DFT results

crystal	symmetry	system	functional	remark	result	observed
orthorhombic Sn4Ge3C3	Imm2, #44	-	PBEsol	-	formation energy 0.68 eV per atom	-
Ca6MgTl	R-3m	-1.5% biaxial strain in the (0001) plane	SevenNet-l3i5 (machine-learned potential)	-	E_strain 1.985 meV per atom; direction-averaged in-plane stress σ_ip (positive for tension) -0.609 GPa	-
orthorhombic intermetallic Ag3Cu3Sn2	Amm2, #38	uniaxial strain ε = +1% along [010]	PBE	-	d_max from Sn to its first coordination shell 3.291 Å; average Poisson strain -0.349 %	-
trigonal TiSiC2	P3m1, #156	P3m1 atomic arrangement with 12% mixed pairs	PBE	doubtful: it includes the strain energy of another functional's geometry	formation energy -0.19 eV per atom	-
tetragonal Al2AsSb	P-4m2, #115	uniaxial strain ε = -1% along [100]	PBEsol	-	average electron effective mass 0.13 m_0	-
CuAu-ordered InGaP2	P-4m2	+2% biaxial strain in the (001) plane	revPBE	-	calculated minimum direct energy gap 0.758 eV	unstrained InGaP2 (alloy, F-43m): band gap = 1.9 eV (295 K)
β-Si3N4	P63/m	at 9 GPa	PBEsol	-	volume change -3.418 %	-
wurtzite cadmium oxide	-	-	PBEsol	-	elastic tensor component C44 17.89 GPa; Poisson's ratio (Voigt–Reuss–Hill average) 0.425; longitudinal wave velocity of the polycrystalline aggregate 4.357 km s⁻¹; v_t (polycrystal) 1.576 km s⁻¹; elastic Debye temperature θ_D 210.2 K	CdO (NaCl structure, Fm-3m): Debye temperature = 255 K (diffraction, divalent-ion scattering factors, X-ray Debye-Waller factors)
orthorhombic CdHgSSe	Pmm2, #25	-	Stillinger-Weber (force field)	-	V/N 26.4 Å³ per atom	-
zinc-blende GaP	F-43m	-	PBEsol+D3(BJ)	without LO-TO splitting	highest phonon wavenumber at q = 0 (without LO–TO splitting) 368 cm-1	highest zone-centre phonon = 364.2 cm⁻¹ (far-infrared ellipsometry)
hcp cadmium	P63/mmc, #194	(0001) in-plane biaxial strain of +1%	AM05	-	lowest zone-centre optic mode frequency (negative when imaginary) 49.36 cm-1	-
rhombohedral ZrHfCN	R3m, #160	same cell size and shape as TiHfCN	MS2	-	electronic DOS in a window of about ±0.2 eV centered on the Fermi energy 0.205 states/eV per atom; mean carrier speed at the Fermi energy 9.552 10⁵ m/s	-
Al	Cmcm	-	PBEsol	doubtful: it includes the strain energy of another functional's geometry	ΔE vs. FCC 89.76 meV per atom	-
cubic calcium zirconate	-	-	GLLB-SC	-	calculated bandgap energy 6.44 eV	-
MgGeN2	P3m1	+1% biaxial strain in the (0001) plane, other dimensions held	HSE06	-	calculated minimum direct energy gap 1.310 eV	MgGeN2 (Pna21): band gap = 4.28 eV (film, optical transmittance)
GeSi5	P3m1	at 3 GPa	PBE	-	calculated minimum direct energy gap 1.281 eV	-
D022 NbAl3	I4/mmm	+0.75% biaxial strain in the (001) plane	PBEsol	-	length of lattice vector a 3.854 Å; c 8.549 Å; ρ 4.546 g/cm³; ⟨d_NN⟩ 2.726 Å; shortest Al–X distance (X in the first shell) 2.726 Å; d_max from Al to its first coordination shell 2.878 Å	unstrained NbAl3 (D022, I4/mmm): a = 3.844, c = 8.605 Å; unstrained NbAl3 (DO22, I4/mmm): density = 4.5 g/cm³ (approximate)
InGaS2	-	sheet, +1% biaxial strain in its plane	MACE-MPA-0 (machine-learned potential)	-	E_strain 1.647 meV per atom; mean in-plane 2D stress (positive = tensile) 0.827 N/m	-
monoclinic GaAl2AsSb2	Pm, #6	applied [010]–[100] shear of +2.25%	PW91	-	calculated minimum direct energy gap 0.336 eV	-
Pb2ScVO6	Amm2	-	PBEsol	-	v_t (polycrystal) 2.181 km s⁻¹; elastic Debye temperature θ_D 305.8 K	-
orthorhombic W3MoSe4Te4	Pmm2, #25	uniaxial strain ε = -3% along [001]	PET-OMat-S+D3(BJ) (machine-learned potential)	-	E_strain 8.431 meV per atom; uniaxial stress (+ tensile, − compressive) -4.155 GPa	-
monoclinic Ga5Sb4Bi	Cm, #8	-	PET-OMat-S (machine-learned potential)	-	lowest zone-centre optic mode frequency (negative when imaginary) 27.75 cm-1	-
rhombohedral intermetallic Zn6GaBi	R-3m, #166	-	PBE	-	length of lattice vector a 4.322 Å; c 27.61 Å; ρ 7.484 g/cm³; ⟨d_NN⟩ 2.693 Å	-
B2 ruthenium aluminide	Pm-3m, #221	(111) in-plane biaxial strain of +1%	PET-MAD-S 1.6 (machine-learned potential)	-	V/N 13.4 Å³ per atom	unstrained RuAl (Pm-3m): volume = 13.39 Å³/atom (diffraction)